Computed values

[r2SCAN+SOC] CaAgIn₅ (#123): formation energy = -0.26 eV per atom
[PBEsol] YTaO₄ (#141): formation energy = -3.22 eV per atom; vs observed: YTaO4 (M' monoclinic, P2/c): formation enthalpy = -2067 kJ/mol, or -3.571 eV/atom (powder, 298 K, oxide melt solution calorimetry with literature oxide enthalpies)
[rev-vdW-DF2] Y₂PdAg (#123): formation energy = -0.64 eV per atom
[r2SCAN] Zr₄Si₃Ge₅ (#8): formation energy = -0.63 eV per atom
[PBEsol] MnCoNi₄ (#25): formation energy = 0.01 eV per atom
[r2SCAN+SOC] Ba₈Sb₃As (#38): formation energy = -1.08 eV per atom
[MACE-MPA-0 (machine-learned potential)] PbAg₂SiSTe₃ (#8): formation energy = -0.21 eV per atom
[PET-MAD-S 1.6 (machine-learned potential)] Zn₅SSe₃Te (#160): formation energy = -0.82 eV per atom